Computed values

According to HSEsol, Au$_{2}$Lu [I4/mmm] has a formation energy per atom of -0.89 eV atom⁻¹.
According to r2SCAN0, MgCu2-type Pt$_{2}$Ce has a site-resolved spin magnetic moment of Ce of 1.01 μ_B.
At the PBE+D3 level, zinc-blende BN shows a static dielectric constant of 6.9. In experiments on it, the static permittivity is 7.1 (cubic, 300 K, IR reflectivity).
According to vdW-DF2, Na$_{2}$MgC$_{2}$O$_{6}$ [R$\bar{3}$] has a lattice parameter along the a axis of 4.994 angstrom and a unit-cell edge length c of 16.641 angstrom. As measured, Na2MgC2O6 (R-3) has a = 4.942, c = 16.406 Å (single crystal, single-crystal X-ray diffraction).